Relaxed structures from a DFT study of Bi on Pb's site in PbZrO3 (Pbam)

They can include metastable forms and reference structures, such as a clean host or a free molecule. Learned potentials proposed many of the starting structures, and made any amorphous part.

A periodic cell (BiO48Pb15Zr16, charge -2, atomic moments summing to 0.7 μB), relaxed in r2SCAN:
80
Lattice="-5.9157 0 8.2202 5.9157 0 8.2202 0 11.8259 0" pbc="T T T"
O -0.035 3.066 1.573
Zr 1.436 4.439 1.998
Zr -1.401 7.383 2.032
O -0.236 9.05 2.017
Zr -1.444 1.512 2.16
O 0.079 5.985 2.227
O 0.079 0.022 2.396
Bi 1.19 1.654 4.007
Pb -1.156 10.251 3.978
O -2.166 1.541 4.092
O 1.645 4.003 4.111
Pb -1.834 4.509 4.137
Pb 1.776 7.428 4.081
O -1.669 7.753 4.105
O 1.405 10.044 4.101
O -2.916 5.866 5.739
O 3.013 5.857 5.753
O 0.017 5.927 5.949
Zr -1.431 1.501 6.004
Zr 4.335 1.443 6.123
Zr 1.549 10.366 6.133
O -0.054 11.722 6.083
Zr 1.441 4.476 6.202
Zr -1.406 7.401 6.16
Zr -4.373 10.387 6.18
O 3.191 11.586 6.227
O 2.723 8.649 6.345
O -0.133 8.94 6.264
O -2.847 11.739 6.309
O -2.846 3.038 6.441
O -3.151 8.717 6.378
O 3.062 3.016 6.493
O 0.036 2.996 6.569
Pb -4.731 1.471 8.018
Pb -1.303 10.588 7.998
O 4.72 1.114 8.234
O -1.236 1.22 8.212
Pb -1.675 4.242 8.16
Pb 4.235 4.256 8.239
O -4.177 4.872 8.204
O 1.705 4.858 8.224
O -1.77 7.108 8.217
O 4.165 7.167 8.218
Pb -4.165 7.471 8.2
Pb 1.712 7.582 8.202
O 1.283 10.393 8.209
O -4.769 10.526 8.237
Pb 4.549 10.519 8.233
Pb 1.144 1.564 8.318
O 3.041 3.006 9.935
O -2.803 3.089 9.949
O 0.082 2.939 9.983
O -3.229 8.629 10.085
O 2.709 8.648 10.142
Zr -1.422 7.4 10.248
Zr 1.546 10.41 10.241
O -2.731 11.582 10.179
O 3.174 11.637 10.195
Zr -1.603 1.44 10.297
Zr 1.421 4.463 10.252
O -0.2 9.032 10.287
Zr -4.352 10.368 10.256
O 0.167 0.16 10.415
O 0.042 5.977 10.49
O -2.913 5.869 10.692
O 3.026 5.851 10.698
Pb 1.254 1.498 12.311
O -1.302 1.752 12.325
O 1.624 4.047 12.325
Pb -1.795 4.498 12.296
Pb 1.806 7.461 12.255
O -1.7 7.787 12.323
Pb -1.116 10.164 12.295
O 1.413 10.201 12.334
O 0.178 0.186 14.23
O 0.037 5.975 14.193
Zr 1.413 4.469 14.385
Zr -1.424 7.401 14.391
O -0.215 9.062 14.392
O 0.061 2.948 14.687

A periodic cell (BiO48Pb15Zr16, atomic moments summing to 0.8 μB), relaxed in r2SCAN with forces of up to 0.26 eV/Å left:
80
Lattice="-5.9157 0 8.2202 5.9157 0 8.2202 0 11.8259 0" pbc="T T T"
O 0.093 2.903 1.811
O -0.272 9.098 1.94
Zr -1.432 7.398 2.046
Zr 1.408 4.463 2.053
O 0.053 5.99 2.226
O 0.151 0.165 2.529
Bi 1.098 1.482 4.102
O -1.821 1.729 4.106
O 1.677 4.041 4.107
Pb -1.818 4.488 4.102
Pb 1.791 7.418 4.108
O -1.664 7.765 4.107
O 1.367 9.974 4.107
Pb -1.167 10.281 4.106
O 0.153 0.168 5.686
O -2.894 5.847 5.777
O 3.022 5.85 5.797
O 0.061 5.997 5.99
Zr 4.382 1.442 6.15
Zr -1.56 1.479 6.138
Zr 1.407 4.461 6.159
Zr -1.431 7.399 6.167
Zr -4.388 10.363 6.188
Zr 1.533 10.353 6.153
O -2.827 11.688 6.183
O 3.103 11.673 6.157
O -0.272 9.099 6.272
O 0.083 2.913 6.419
O 3.067 3.011 6.439
O -3.223 8.661 6.36
O 2.701 8.675 6.362
O -2.87 3.011 6.511
O -1.165 1.092 8.21
O 4.751 1.094 8.226
Pb -4.732 1.539 8.18
Pb 1.183 1.539 8.246
Pb -1.765 4.329 8.241
Pb 4.152 4.332 8.186
O -4.16 4.829 8.229
O 1.757 4.83 8.206
O -1.78 7.109 8.216
O 4.136 7.11 8.218
Pb -4.189 7.425 8.214
Pb 1.728 7.428 8.22
Pb -1.303 10.38 8.239
Pb 4.614 10.379 8.194
O -4.791 10.615 8.242
O 1.125 10.615 8.19
O 3.051 3.018 9.926
O 0.098 2.91 9.972
O -2.843 3.017 9.998
O -3.214 8.676 10.071
O 2.695 8.663 10.074
O -0.254 9.069 10.157
Zr 1.528 10.362 10.244
Zr -1.535 1.441 10.285
Zr 4.354 1.478 10.293
Zr 1.415 4.457 10.268
Zr -1.434 7.381 10.268
Zr -4.383 10.351 10.28
O -2.814 11.671 10.273
O 3.084 11.691 10.253
O 0.054 5.981 10.416
O 0.124 0.104 10.568
O -2.899 5.855 10.641
O 3.016 5.853 10.66
Pb 1.198 1.447 12.328
O -1.319 1.798 12.327
O 1.627 4.058 12.327
Pb -1.816 4.461 12.325
Pb 1.809 7.433 12.328
O -1.658 7.77 12.328
O 1.376 10.072 12.327
Pb -1.133 10.253 12.324
O 0.127 0.106 14.089
O 0.061 5.987 14.24
Zr 1.416 4.455 14.386
Zr -1.431 7.38 14.386
O -0.255 9.072 14.5
O 0.094 2.915 14.684

A periodic cell (BiO48Pb15Zr16, charge +3), relaxed in r2SCAN with forces of up to 0.17 eV/Å left:
80
Lattice="-5.9157 0 8.2202 5.9157 0 8.2202 0 11.8259 0" pbc="T T T"
O -0.199 9.057 1.796
Zr -1.398 7.367 2.04
O 0.549 1.499 2.105
O -0.1 5.766 2.137
O 0.033 0.105 2.37
O 1.316 3.895 4.043
O -1.156 1.895 4.111
Pb -1.764 4.494 4.067
O -1.612 7.733 4.092
O 1.316 10.039 4.082
Pb 1.804 7.504 4.218
Pb -1.163 10.178 4.251
Bi 1.088 1.633 4.448
O 2.91 5.924 5.715
O -0.031 0.025 5.787
O -3.039 6.013 5.844
O -3.02 0.043 6.042
O 2.827 0.139 6.018
O -0.036 5.888 6.014
Zr 1.44 4.505 6.148
Zr -1.599 1.451 6.17
Zr 4.356 1.477 6.189
O 3.192 3.198 6.199
Zr -1.438 7.364 6.181
Zr 1.537 10.391 6.171
O 0.31 2.705 6.3
O -2.738 3.144 6.347
O -0.22 9.057 6.278
O 2.764 8.745 6.352
O -3.085 8.82 6.444
Pb -4.616 1.382 7.98
Pb -4.154 7.456 8.128
O -1.202 1.224 8.196
Pb -1.743 4.348 8.213
Pb 4.183 4.469 8.197
O -4.19 4.729 8.234
O 1.792 4.714 8.191
O -1.757 7.032 8.228
O 4.112 7.027 8.194
Pb -1.25 10.315 8.222
Pb 4.731 10.278 8.227
O 1.175 10.671 8.203
O -4.74 10.771 8.231
O 4.692 1.387 8.258
Pb 1.159 1.486 8.294
Pb 1.752 7.458 8.274
O -2.897 3.051 9.99
O -3.124 8.73 9.976
O 2.777 8.738 10.028
O 0.142 2.861 10.064
O -0.214 9.051 10.061
O 3.227 3.195 10.168
Zr -1.594 1.498 10.285
Zr 4.246 1.468 10.278
Zr 1.409 4.469 10.276
Zr -4.305 4.607 10.328
Zr -1.4 7.403 10.279
Zr -4.308 10.306 10.258
Zr 1.524 10.358 10.271
O 0.039 5.976 10.412
O -2.865 11.728 10.386
O 2.953 11.823 10.407
O 0.013 0.041 10.578
O 2.925 5.98 10.598
O -2.971 5.95 10.687
Pb 1.784 7.347 12.244
Pb -1.199 10.444 12.195
Pb 1.075 1.538 12.333
O -1.35 1.774 12.317
O 1.589 4.169 12.316
O -1.656 7.804 12.325
O 1.298 10.035 12.325
Pb -1.531 4.411 12.597
O -0.034 0.026 14.127
O -0.128 5.824 14.196
Zr 1.496 10.334 14.345
O 0.161 2.858 14.433
Zr 1.444 4.461 14.387
Zr -1.427 7.42 14.36
O -0.127 8.946 14.726

A periodic cell (BiO48Pb15Zr16, charge -5), relaxed in r2SCAN with forces of up to 0.14 eV/Å left:
80
Lattice="-5.9157 0 8.2202 5.9157 0 8.2202 0 11.8259 0" pbc="T T T"
O -0.092 3.046 1.591
O 0.177 6.12 1.89
O -0.197 9.01 1.946
Zr -1.424 7.401 2.002
Zr -1.458 1.463 2.07
Zr 1.458 4.318 2.108
O -0.032 11.769 2.224
O -1.566 1.68 4.106
Bi 1.951 2.008 4.107
Pb -1.733 4.472 4.104
O 0.818 4.857 4.105
Pb 1.502 7.108 4.105
O -1.499 7.512 4.108
O 1.329 10.162 4.105
Pb -1.046 10.438 4.092
O 3.026 5.78 5.723
O -2.834 5.785 5.827
O -0.036 11.765 5.994
Zr -1.459 1.463 6.141
Zr 4.277 1.462 6.079
Zr 1.458 4.316 6.104
O -3.185 8.686 6.128
Zr -1.424 7.402 6.211
Zr 1.555 10.343 6.153
Zr -4.393 10.356 6.183
O 3.236 11.507 6.239
O -2.889 11.742 6.153
O 0.184 6.124 6.321
O 2.659 8.605 6.278
O -0.19 9.004 6.284
O -2.95 2.947 6.45
O -0.095 3.051 6.613
O 3.097 3.026 6.815
Pb -4.75 1.527 8.001
Pb -1.692 4.333 8.12
Pb 1.56 7.279 8.091
O 4.675 1.083 8.181
O -4.191 4.856 8.214
O 1.727 4.856 8.218
O -1.841 7.202 8.241
O 4.078 7.211 8.191
O -4.702 10.509 8.212
Pb -1.273 10.489 8.183
O 1.226 10.515 8.22
Pb 4.633 10.483 8.242
O -1.238 1.093 8.251
Pb 4.223 4.336 8.31
Pb -4.35 7.276 8.334
Pb 1.169 1.527 8.434
O -2.815 3.034 9.627
O 0.018 2.986 9.938
O 2.969 2.95 9.984
O -3.255 8.609 10.149
O -0.298 9.107 10.157
O -2.685 11.514 10.185
Zr 1.398 4.476 10.262
O 0.112 6.082 10.302
Zr -1.478 7.402 10.285
O 2.733 8.687 10.309
Zr -4.358 10.344 10.274
Zr 1.522 10.354 10.25
O 3.031 11.737 10.287
O 0.182 0.182 10.446
Zr -1.637 1.462 10.353
O 3.079 5.789 10.608
O -2.894 5.784 10.711
Pb 1.308 1.413 12.325
O -0.905 1.775 12.326
O 1.53 4.098 12.326
Pb -1.741 4.375 12.323
Pb 1.871 7.483 12.325
O -1.514 7.782 12.326
O 1.234 10.121 12.327
Pb -1.177 10.17 12.336
O 0.179 0.181 14.204
Zr 1.399 4.474 14.388
O 0.114 6.082 14.352
Zr -1.479 7.397 14.366
O -0.305 9.112 14.486
O 0.015 2.985 14.715

A periodic cell (BiO48Pb15Zr16, charge -4, atomic moments summing to 0.8 μB), relaxed in r2SCAN with forces of up to 0.13 eV/Å left:
80
Lattice="-5.9157 0 8.2202 5.9157 0 8.2202 0 11.8259 0" pbc="T T T"
O -0.057 3.028 1.634
O 0.193 6.118 1.902
O -0.198 9.006 1.895
Zr -1.421 7.394 2.005
Zr -1.464 1.46 2.078
Zr 1.471 4.341 2.068
O -0.05 11.75 2.26
O -1.525 1.725 4.106
Bi 1.896 2.03 4.107
Pb -1.7 4.467 4.105
O 0.827 4.766 4.104
Pb 1.508 7.1 4.103
O -1.481 7.506 4.108
O 1.313 10.109 4.105
Pb -1.064 10.447 4.094
O 3.038 5.782 5.707
O -2.83 5.784 5.84
O -0.054 11.744 5.957
Zr -1.465 1.459 6.133
Zr 1.471 4.342 6.144
O -3.175 8.694 6.131
Zr 1.549 10.338 6.149
O -2.912 11.765 6.131
Zr 4.294 1.457 6.167
Zr -1.422 7.393 6.206
Zr -4.392 10.356 6.176
O 3.194 11.552 6.215
O 0.199 6.121 6.309
O 2.66 8.608 6.282
O -0.19 8.998 6.337
O -2.936 2.955 6.462
O -0.059 3.033 6.568
O 3.113 3.032 6.834
Pb -4.704 1.512 7.99
Pb -1.688 4.349 8.083
Pb 1.568 7.307 8.105
O -1.212 1.081 8.229
O 4.7 1.071 8.202
O -4.181 4.871 8.212
O 1.735 4.87 8.221
O -1.843 7.195 8.24
O 4.076 7.205 8.192
Pb -1.247 10.433 8.159
O -4.711 10.533 8.21
O 1.215 10.538 8.223
Pb 4.229 4.351 8.344
Pb -4.342 7.304 8.319
Pb 4.66 10.429 8.268
Pb 1.215 1.514 8.443
O -2.8 3.039 9.607
O 0.044 2.96 9.963
O 2.984 2.959 9.972
O -3.254 8.611 10.147
O -0.297 9.112 10.143
O -2.728 11.56 10.209
Zr -1.62 1.459 10.264
Zr 1.402 4.479 10.271
O 0.105 6.075 10.316
Zr -1.473 7.405 10.285
O 2.741 8.695 10.308
Zr -4.364 10.339 10.28
Zr 1.523 10.355 10.257
O 3.007 11.762 10.308
O 0.17 0.19 10.459
O 3.083 5.789 10.597
O -2.882 5.785 10.727
Pb 1.197 1.433 12.325
O -1.124 1.723 12.326
O 1.515 4.122 12.326
Pb -1.736 4.395 12.324
Pb 1.867 7.475 12.322
O -1.508 7.788 12.326
O 1.22 10.12 12.327
Pb -1.188 10.18 12.333
O 0.17 0.19 14.191
O 0.107 6.074 14.341
Zr 1.401 4.477 14.378
Zr -1.474 7.402 14.367
O -0.303 9.117 14.503
O 0.04 2.96 14.691

A periodic cell (BiO48Pb15Zr16, charge +3), relaxed in r2SCAN with forces of up to 0.15 eV/Å left:
80
Lattice="-5.9157 0 8.2202 5.9157 0 8.2202 0 11.8259 0" pbc="T T T"
O 0.065 2.932 1.696
O -0.213 9.072 1.942
Zr 1.441 4.368 2.096
Zr -1.349 7.318 2.118
O 0.249 6.068 2.217
O 0.053 0.145 2.555
Pb 1.843 7.247 3.998
Pb -1.278 10.323 4.023
Bi 1.455 0.909 4.142
O -1.436 2.336 4.106
O 1.706 4.031 4.123
O -1.651 7.767 4.114
O 1.446 10.331 4.127
Pb -1.958 4.422 4.477
O -0.023 0.101 5.642
O -0.334 5.542 5.646
O -3.029 5.915 5.766
O 2.831 5.99 5.831
O -2.98 0.064 5.945
O 2.806 0.113 5.96
Zr -1.451 7.399 6.134
Zr 4.391 1.433 6.207
Zr -1.486 1.478 6.222
Zr 1.425 4.357 6.161
Zr 1.535 10.248 6.224
Zr -4.355 10.345 6.192
O 3.156 3.11 6.417
O -2.668 3.227 6.361
O -3.07 8.728 6.388
O 2.904 8.843 6.447
O -0.111 8.94 6.359
O 0.203 2.791 6.562
O -1.283 1.093 8.227
O -4.115 4.777 8.239
O 1.746 4.849 8.238
O -1.683 7.048 8.208
Pb 4.706 10.253 8.176
O 1.199 10.657 8.234
O 4.711 1.069 8.262
Pb -4.703 1.495 8.287
Pb 1.281 1.529 8.294
Pb -1.688 4.35 8.296
Pb 4.185 4.372 8.261
O 4.12 7.044 8.303
Pb -4.135 7.321 8.25
Pb 1.744 7.379 8.256
Pb -1.196 10.234 8.296
O -4.705 10.703 8.253
O 2.966 2.913 9.84
O 0.098 2.9 10.042
O -2.811 3.039 10.036
O 2.691 8.573 10.149
O -3.108 8.713 10.078
O -0.208 9.05 10.101
Zr -4.365 10.262 10.246
Zr -1.509 1.451 10.306
Zr 4.39 1.534 10.3
Zr 1.464 4.363 10.305
Zr -1.332 7.316 10.292
Zr 1.569 10.351 10.295
O 0.267 6.048 10.421
O -3.029 0.045 10.559
O 0.047 0.013 10.615
O 3.085 11.728 10.558
O -2.853 5.88 10.659
O 3.346 5.539 10.876
Pb 1.739 7.466 12.296
Pb -1.153 10.256 12.313
Pb 1.194 1.389 12.436
O -1.385 1.805 12.365
O 1.678 4.011 12.385
Pb -1.81 4.332 12.401
O -1.531 7.704 12.352
O 1.339 9.982 12.355
O -0.034 11.765 14.074
O -0.087 5.832 14.336
Zr -1.438 7.364 14.41
Zr 1.333 4.427 14.468
O 0.197 2.753 14.645
O -0.111 8.937 14.672

A periodic cell (BiO48Pb15Zr16, charge +3), relaxed in r2SCAN with forces of up to 0.21 eV/Å left:
80
Lattice="-5.9157 0 8.2202 5.9157 0 8.2202 0 11.8259 0" pbc="T T T"
O -0.112 9.006 1.738
O 0.218 2.722 1.771
Zr 1.427 4.425 2.049
Zr -1.41 7.319 2.047
O -0.042 5.875 2.199
O 0.031 0.033 2.553
Bi 0.953 1.47 4.109
O -1.232 1.86 4.087
O 1.596 3.974 4.084
Pb -1.822 4.433 4.119
O -1.639 7.743 4.072
O 1.332 9.925 4.113
Pb 1.768 7.369 4.191
Pb -1.2 10.278 4.212
O 0.095 0.077 5.656
O -2.907 5.841 5.823
O 3.019 5.821 5.791
O 0.08 5.966 6.004
O -2.827 11.684 6.037
O 3.065 11.668 5.971
Zr 4.402 1.419 6.119
Zr 1.446 4.401 6.138
Zr -4.361 10.381 6.135
Zr -1.558 1.471 6.223
Zr 4.447 7.314 6.183
Zr -1.431 7.352 6.152
Zr 1.546 10.329 6.179
O 0.183 2.766 6.266
O 2.648 8.606 6.347
O -2.85 3.007 6.354
O -3.282 8.623 6.351
O -0.304 9.094 6.35
O 3.085 2.939 6.505
O -1.185 1.156 8.211
Pb 1.258 1.524 8.19
Pb 4.184 4.37 8.162
Pb -1.728 4.464 8.231
O 1.733 4.726 8.198
O -4.114 4.752 8.221
O -1.76 7.046 8.215
O 4.143 6.996 8.218
Pb 1.729 7.381 8.223
O -4.767 10.698 8.247
O 1.121 10.775 8.183
O 4.679 0.599 8.267
Pb -4.617 1.483 8.25
Pb -4.148 7.399 8.262
Pb -1.214 10.259 8.262
Pb 4.846 10.212 8.385
O 3.174 9.248 9.528
O 3.212 3.119 10.042
O -3.019 8.803 10.046
O 0.03 8.854 9.961
O 0.259 2.742 10.121
O -2.705 3.151 10.06
Zr 4.348 1.431 10.251
Zr -1.531 1.473 10.281
Zr 1.42 4.452 10.254
Zr -1.398 7.386 10.31
Zr 1.501 10.387 10.269
O -3.027 0.093 10.436
O -0.137 5.757 10.389
Zr -4.303 10.353 10.352
O 2.823 0.15 10.544
O 2.836 6.086 10.546
O -2.993 5.924 10.647
O -0.033 11.768 10.628
Pb 1.213 1.47 12.182
Pb -1.762 4.421 12.173
O -1.367 1.791 12.348
O 1.63 4.132 12.332
O 1.378 9.922 12.316
O -1.537 7.737 12.357
Pb -1.23 10.4 12.445
Pb 1.708 7.297 12.508
O 0.089 0.016 13.951
O 0.116 6.022 14.276
Zr 1.398 4.389 14.404
O 0.074 2.829 14.813
O -0.447 9.19 14.81

A periodic cell (BiO48Pb15Zr16, charge +1), relaxed in r2SCAN with forces of up to 0.15 eV/Å left:
80
Lattice="-5.9157 0 8.2202 5.9157 0 8.2202 0 11.8259 0" pbc="T T T"
O -0.178 8.992 1.8
O 0.296 2.674 1.952
Zr 1.413 4.469 2.044
Zr -1.453 7.386 2.05
O -0.106 5.823 2.192
O -0.036 0.019 2.515
Bi 0.96 1.476 3.893
Pb -1.818 4.49 4.023
O -1.238 1.873 4.083
O 1.588 3.984 4.102
O -1.648 7.731 4.105
O 1.32 9.966 4.1
Pb 1.765 7.393 4.209
Pb -1.203 10.287 4.193
O 0.087 0.103 5.672
O -2.944 5.885 5.796
O 2.979 5.861 5.785
O 0.054 5.976 6
O -2.874 11.741 5.995
O 3.033 11.741 6.022
Zr 4.359 1.48 6.139
Zr 1.409 4.42 6.141
Zr 1.528 10.38 6.149
Zr -1.549 1.476 6.17
Zr -1.437 7.357 6.165
Zr -4.389 10.372 6.159
O -0.285 9.085 6.341
O 0.105 2.867 6.445
O -2.843 3.027 6.387
O 3.065 3.032 6.442
O -3.217 8.684 6.374
O 2.695 8.686 6.362
O -1.216 1.111 8.205
O 4.734 1.147 8.229
Pb -4.706 1.506 8.17
Pb 1.188 1.534 8.185
Pb -1.757 4.376 8.191
Pb 4.133 4.405 8.162
O -4.172 4.739 8.218
O 1.762 4.77 8.211
O -1.806 7.043 8.213
O 4.117 7.055 8.206
Pb -4.187 7.43 8.201
Pb 1.724 7.439 8.234
Pb -1.241 10.262 8.24
Pb 4.667 10.265 8.192
O -4.762 10.707 8.218
O 1.14 10.684 8.194
O 0.206 2.769 10.043
O -3.103 8.794 9.991
O 2.798 8.778 9.997
O -0.154 8.937 9.998
O 3.175 3.135 10.063
O -2.718 3.154 10.061
Zr 4.29 1.451 10.212
Zr -1.577 1.447 10.266
Zr 1.384 4.455 10.261
Zr -1.457 7.381 10.284
Zr -4.404 10.322 10.277
Zr 1.49 10.332 10.271
O 2.87 0.049 10.416
O -0.11 5.831 10.405
O -3.141 0.14 10.47
O 2.89 5.949 10.632
O -0.078 11.787 10.63
O -3.036 5.932 10.659
Pb 1.115 1.46 12.245
Pb -1.807 4.416 12.231
O -1.352 1.83 12.318
O 1.592 4.086 12.313
O -1.654 7.748 12.325
O 1.311 9.995 12.325
Pb 1.766 7.373 12.399
Pb -1.19 10.352 12.42
O 0.032 0.037 14.015
O 0.053 5.977 14.245
Zr 1.403 4.422 14.36
Zr -1.44 7.353 14.371
O 0.107 2.864 14.631
O -0.26 9.053 14.585

A periodic cell (BiO48Pb15Zr16, charge +1), relaxed in r2SCAN with forces of up to 0.13 eV/Å left:
80
Lattice="-5.9157 0 8.2202 5.9157 0 8.2202 0 11.8259 0" pbc="T T T"
O -0.161 8.971 1.827
O 0.315 2.655 1.993
Zr 1.437 4.441 2.086
Zr -1.431 7.355 2.09
O -0.078 5.803 2.238
O -0.004 0.001 2.563
Bi 0.969 1.466 3.98
O -1.22 1.849 4.124
O 1.618 3.96 4.139
Pb -1.797 4.46 4.083
O -1.634 7.706 4.141
O 1.343 9.934 4.135
Pb 1.79 7.357 4.22
Pb -1.177 10.274 4.214
O 0.077 0.052 5.697
O -2.942 5.874 5.83
O 2.972 5.864 5.819
O 0.041 5.915 6.032
O -2.876 11.736 6.041
O 3.011 11.763 6.03
Zr -1.534 1.45 6.216
Zr 4.384 1.452 6.181
Zr 1.434 4.4 6.182
Zr -1.415 7.335 6.201
Zr -4.373 10.344 6.196
Zr 1.552 10.353 6.181
O 0.173 2.795 6.43
O -2.796 3.025 6.409
O -3.182 8.67 6.42
O 2.747 8.691 6.422
O -0.245 9.041 6.391
O 3.129 3.042 6.454
O -1.183 1.105 8.243
Pb -4.681 1.486 8.222
Pb 1.218 1.51 8.228
Pb -1.734 4.368 8.242
Pb 4.16 4.385 8.208
O 1.784 4.725 8.247
O -1.785 7.006 8.249
O 4.142 7.022 8.243
Pb -4.165 7.42 8.244
Pb 4.694 10.218 8.24
O 1.164 10.675 8.228
O 4.759 1.139 8.263
O -4.144 4.7 8.258
Pb 1.754 7.43 8.269
Pb -1.213 10.24 8.274
O -4.737 10.69 8.258
O -3.084 8.77 10.024
O 2.825 8.76 10.016
O -0.127 8.909 10.026
O 0.237 2.74 10.083
O -2.688 3.134 10.104
O 3.198 3.107 10.103
Zr 4.321 1.43 10.25
Zr -1.547 1.428 10.307
Zr 1.41 4.432 10.3
Zr -1.432 7.356 10.319
Zr -4.375 10.313 10.317
Zr 1.517 10.315 10.307
O 2.907 0.015 10.448
O -0.095 5.801 10.434
O -3.089 0.098 10.505
O -3.024 5.919 10.693
O 2.908 5.929 10.663
O -0.055 11.755 10.67
Pb 1.139 1.461 12.303
O 1.612 4.061 12.35
Pb -1.785 4.381 12.287
O -1.307 1.815 12.356
Pb 1.789 7.35 12.438
O -1.631 7.723 12.359
O 1.338 9.965 12.359
Pb -1.164 10.343 12.435
O 0.031 11.815 14.046
O 0.045 5.92 14.278
Zr 1.426 4.4 14.403
Zr -1.418 7.331 14.406
O -0.208 8.996 14.644
O 0.166 2.808 14.652

A periodic cell (BiO48Pb15Zr16, atomic moments summing to 0.8 μB), relaxed in r2SCAN with forces of up to 0.29 eV/Å left:
80
Lattice="-5.9157 0 8.2202 5.9157 0 8.2202 0 11.8259 0" pbc="T T T"
O -0.265 9.061 1.842
Zr -1.429 7.367 2.049
O 0.227 2.775 2.131
O 0.024 5.926 2.214
O 0.093 0.08 2.514
Bi 1.22 1.649 3.815
O -1.725 1.731 4.104
O 1.695 3.964 4.122
Pb -1.822 4.425 4.089
Pb 1.801 7.406 4.124
O -1.648 7.744 4.099
O 1.33 9.994 4.096
Pb -1.133 10.343 4.061
O -2.971 5.888 5.777
O 2.951 5.889 5.785
O -0.109 11.722 5.886
O 2.906 0.028 6.035
O 0.004 5.891 5.976
Zr -1.507 1.447 6.114
Zr 1.512 10.368 6.144
O -3.072 0.074 6.21
Zr 4.364 1.438 6.165
Zr 1.41 4.431 6.166
Zr -1.418 7.367 6.154
Zr -4.405 10.336 6.152
O 3.145 3.088 6.416
O -3.12 8.747 6.408
O 2.785 8.738 6.395
O -0.138 8.927 6.356
O 0.09 2.886 6.514
O -2.801 3.063 6.477
Pb -4.624 1.43 8.082
O -1.189 1.109 8.241
O 4.779 1.179 8.224
Pb 1.167 1.513 8.231
Pb -1.7 4.301 8.184
Pb 4.142 4.374 8.202
O -4.21 4.769 8.223
O 1.787 4.787 8.21
O 4.123 7.037 8.216
O -1.786 7.051 8.216
Pb -4.171 7.433 8.165
Pb 1.727 7.462 8.177
Pb 4.671 10.304 8.17
Pb -1.244 10.379 8.159
O 1.169 10.608 8.214
O -4.782 10.684 8.234
O 0.141 2.849 10.004
O -2.784 3.065 9.961
O 3.12 3.056 9.975
O -3.224 8.645 10.057
O 2.705 8.655 10.062
O -0.25 9.039 10.117
Zr -4.45 4.489 10.25
Zr -1.554 1.446 10.294
Zr 4.351 1.445 10.269
Zr 1.414 4.438 10.269
Zr -1.433 7.373 10.26
Zr -4.377 10.321 10.257
Zr 1.53 10.35 10.256
O -2.799 11.616 10.298
O 3.057 11.705 10.298
O 0.03 5.939 10.428
O 0.059 0.026 10.629
O -2.943 5.862 10.703
O 2.989 5.862 10.663
Pb -1.159 10.355 12.218
O -1.338 1.801 12.335
O 1.641 4.036 12.316
Pb 1.818 7.381 12.273
O -1.644 7.745 12.328
O 1.361 10.013 12.331
Pb 1.178 1.482 12.395
Pb -1.772 4.458 12.381
O -0.035 11.785 14.069
O -0.043 5.859 14.226
Zr 1.431 4.434 14.382
Zr -1.426 7.376 14.37
O 0.224 2.762 14.546
O -0.14 8.941 14.657

A periodic cell (BiO48Pb15Zr16, atomic moments summing to 0.8 μB), relaxed in r2SCAN with forces of up to 0.23 eV/Å left:
80
Lattice="-5.9157 0 8.2202 5.9157 0 8.2202 0 11.8259 0" pbc="T T T"
O -0.241 9.034 1.899
O 0.229 2.752 2.034
Zr 1.443 4.47 2.067
Zr -1.435 7.37 2.072
O 0.001 5.896 2.222
O 0.095 0.081 2.546
Bi 1.103 1.579 3.958
O -1.786 1.701 4.119
O 1.689 3.993 4.135
Pb -1.823 4.449 4.093
O -1.655 7.73 4.125
O 1.362 9.952 4.123
Pb 1.798 7.432 4.183
Pb -1.146 10.298 4.166
O 0.119 0.093 5.74
O -2.893 5.823 5.802
O 3.031 5.817 5.829
O 0.079 5.971 6.018
Zr -1.516 1.446 6.146
O 3.085 11.692 6.136
Zr 4.394 1.438 6.175
Zr 1.421 4.436 6.18
Zr -1.418 7.365 6.185
Zr -4.376 10.341 6.195
Zr 1.532 10.368 6.173
O -2.848 11.696 6.199
O -0.251 9.053 6.293
O -3.21 8.64 6.386
O 2.705 8.655 6.368
O 0.067 2.923 6.519
O -2.846 2.988 6.517
O 3.066 2.987 6.474
O -1.156 1.07 8.24
O 4.782 1.109 8.249
Pb -4.693 1.49 8.207
Pb 1.189 1.523 8.235
Pb -1.733 4.293 8.223
Pb 4.136 4.353 8.191
O -4.177 4.766 8.248
O 1.777 4.801 8.229
O -1.783 7.072 8.234
O 4.125 7.065 8.236
Pb -4.181 7.406 8.224
Pb 1.728 7.426 8.222
Pb 4.648 10.32 8.206
O 1.14 10.588 8.217
Pb -1.294 10.368 8.256
O -4.785 10.634 8.252
O 0.158 2.826 10.022
O -2.787 3.029 10.01
O 3.117 3.039 9.971
O -3.206 8.654 10.079
O 2.719 8.652 10.077
O -0.233 9.011 10.142
Zr -1.541 1.416 10.306
Zr 4.33 1.424 10.295
Zr 1.414 4.438 10.285
Zr -1.437 7.365 10.289
Zr -4.384 10.321 10.296
Zr 1.515 10.321 10.273
O -2.822 11.642 10.265
O 3.018 11.711 10.283
O 0.004 5.905 10.442
O 0.065 0.016 10.646
O -2.931 5.843 10.68
O 2.99 5.843 10.682
Pb 1.193 1.435 12.329
O 1.635 4.027 12.339
Pb -1.789 4.445 12.327
O -1.321 1.789 12.351
Pb 1.817 7.396 12.367
O -1.654 7.725 12.352
O 1.372 10.004 12.353
Pb -1.132 10.301 12.353
O 0.089 0.036 14.07
O 0.062 5.945 14.262
Zr 1.433 4.42 14.399
Zr -1.419 7.352 14.401
O -0.234 9.028 14.577
O 0.135 2.852 14.667
